We ran LDA on a (10-10)-oriented film of In3RhCa3Ge2 (thickness: approx. 13 Å, indexing: ordered cell) and found that its work function φ is 3.0 eV.
We ran HSE06 on Ru-site Os (Os_Ru) in Sn7Ru3 (Im-3m) (substitution level 1/12) (remark: doubtful) and found that its calculated maximum gap around the Fermi energy is 0.212 eV. In the lab, undoped Sn7Ru3 (Im-3m) shows a band gap of 0 eV (metallic, no gap).